Computed values

Hf5Mo2 [I4/mmm] (on the lattice of Ti5Mo2) was studied in GGA-PBEsol, where its electronic density of states near the Fermi level (within about 0.2 eV) equals 1.087 states/eV per atom.
Ba5MgTe5S [Cm] was studied in GGA-PBEsol, where its mh* (harmonic average over directions) equals 0.421 m_0.
Within r2SCAN meta-GGA, In3Co [P4_2/mnm, #136] (under biaxial strain of +1.6% in the (100) plane) is found to have a lattice parameter c of 7.192 Å, a density ρ of 7.992 g/cm3, an average nearest-neighbor distance of 2.604 Å, a minimum distance from In to its nearest neighbors of 2.574 Å, a largest In–ligand distance in the first coordination shell of 2.761 Å and a lattice strain Δd/d0 of the (100) planes of -1.111 %. Measurements on unstrained In3Co (P42/mnm) find a = 6.829, c = 7.094 Å (diffraction).
AlB4N5 [I-4m2] (-1% biaxial strain in the (100) plane) was studied in GGA-PBEsol, where its E_strained − E_unstrained equals 3.794 meV per atom and its avg. in-plane stress (+ = tension) equals -9.053 GPa.
Within HSE06 hybrid DFT, Cd6Cs3Rb3AsP5 [P31m, #157] (-0.75% axial strain in the [1-100] direction) is found to have a V/N of 32.0 Å3/atom.
ordered Ge0.2Si0.8C [P3m1, #156] was studied in HSE06 hybrid DFT, where its theoretical energy gap equals 2.55 eV.
Cu2Pd3Mg [P-3m1, #164] was studied in HSE06 hybrid DFT, where its electronic density of states near the Fermi level (within about 0.2 eV) equals 0.162 states/eV per atom.
C6H3I3 [P2_12_12_1, #19] (P = 1.5 GPa) was studied in mTASK, where its mh* (harmonic average over directions) equals 1.512 m_0.
Y2Si2O7 [C2/m, #12] (fixed La2Si2O7 cell) was studied in GGA-PBEsol, where its theoretical energy gap equals 4.16 eV.
Zn3Cr4Hf [P4/mmm, #123] was studied in GGA-PBEsol (remark: not the ground state), where its aggregate shear-wave velocity VS equals 2.813 km/s and its θD from the mean sound velocity equals 382.0 K.
Within BEEF-vdW, MgGa2Te4 [I422] (at 6 GPa) is found to have a V/N of 26.6 Å3/atom.
MoSr3O6 [C2/m, #12] (P = 20 GPa) was studied in GW (G0W0@r²SCAN), where its theoretical energy gap equals 4.03 eV.